Calculated properties

Compound & Space group & Case & Functional & Remark & Result & measured \\
\hline
ZrGa12 & Fm-3m & - & PET-OMat-S (machine-learned potential) & - & elastic constant C11 27.66 GPa; elastic constant C12 50.29 GPa; elastic constant C44 20.11 GPa & - \\
TiVO3 & R3c & - & PBEsol & - & volume 9.8 Å³/atom & - \\
Ga2AlP2As & P3m1 & -3.6% biaxial strain in the (0001) plane & PBE & - & hole mass (harmonic mean over directions) 0.232 m_e; energy relative to the unstrained cell 32.25 meV/atom; mean in-plane stress, positive in tension -6.972 GPa & - \\
In2Ga2Al3As7 & I-4m2 & - & PET-OMAD-S (machine-learned potential) & - & bulk modulus 62 GPa & - \\
WReS2Te2 & P-6m2 & - & rev-vdW-DF2 & - & volume 21.6 Å³/atom & - \\
InAlO3 & R32 & - & MACE-MPA-0+D3(BJ) (machine-learned potential) & - & elastic constant C44 84.20 GPa; Poisson's ratio (Hill average) 0.300; longitudinal speed of sound in a polycrystal 7.283 km/s; transverse speed of sound in a polycrystal 3.892 km/s; elastic Debye temperature 588.3 K & - \\
MgZn2O3 & Imm2 & at 20 GPa & r2SCAN & - & mean electron mass 0.29 m_e & - \\
InGa2BN4 & P3m1 & - & GW (G0W0@PBEsol) & - & computed smallest direct gap 1.755 eV & - \\
SiH4 & Cmcm & - & LDA & - & volume 6.7 Å³/atom & - \\
SrLa4HgSe8 & I-4 & - & PBE+D3(BJ) & - & computed band gap 0.69 eV & - \\
ordered Zr0.25Ti0.75O2 & C222 & +0.5% uniaxial strain along [010] & PBE & - & longest distance from Ti to its first shell of neighbours 2.092 Å; mean transverse strain -0.150 % & - \\
wurtzite GaP & P63mc & - & r2SCAN & - & volume 20.6 Å³/atom & GaP (F-43m): volume = 20.24 Å³/atom (diffraction) \\
CaPbZr2O6 & Pmm2 & - & PBE & - & lattice constant a 4.096 Å; lattice constant b 8.231 Å; lattice constant c 4.378 Å; density 5.915 g/cm³; mean distance to the nearest neighbour 2.119 Å & - \\
Li2MnFeO4 & P2 & +1.5% uniaxial strain along [010] & optB88-vdW & - & net moment 0.00 μB/atom & - \\
ordered Sn0.5Ge0.5 & P2/c & - & LAK & - & density of states within about 0.2 eV of the Fermi level 0.372 states/eV per atom; mean Fermi velocity 11.53 10⁵ m/s & - \\
SrYPt4C4 & F222 & - & rSCAN & - & density of states within about 0.2 eV of the Fermi level 0.423 states/eV per atom & - \\
LiFeNO4 & Pnma & - & MACE-MPA-0 (machine-learned potential) & not the ground state; without LO-TO splitting & top optical phonon 945 cm-1 & - \\
ordered GaSb0.25As0.5P0.25 & P-42m & - & PBE+D3 & - & bulk modulus 61 GPa & - \\
TiS2 & - & nanosheet & r2SCAN & - & ionization energy 6.11 eV & - \\
PdPt2NiSi4 & Pm & - & LAK & - & density of states within about 0.2 eV of the Fermi level 0.256 states/eV per atom & - \\
spinel Na2MoO4 & - & +1.5% biaxial strain in the (111) plane, other dimensions held & PET-MAD-S 1.6 (machine-learned potential) & - & energy relative to the unstrained cell 2.286 meV/atom; mean in-plane stress, positive in tension 1.791 GPa & - \\
CuSO4 & F-43m & at 1.5 GPa & r2SCAN & - & net moment 0.17 μB/atom & - \\
ordered CuIn0.5Ga0.5O2 & C2/m & - & r2SCAN & - & lowest optical phonon at the zone centre (negative if imaginary) 97.43 cm⁻¹ & - \\
ordered Hg0.8Zn0.2Se & R3m & -1% uniaxial strain along [0001] & MACE-MPA-0 (machine-learned potential) & - & energy relative to the unstrained cell 0.556 meV/atom; uniaxial stress, positive in tension -0.599 GPa & - \\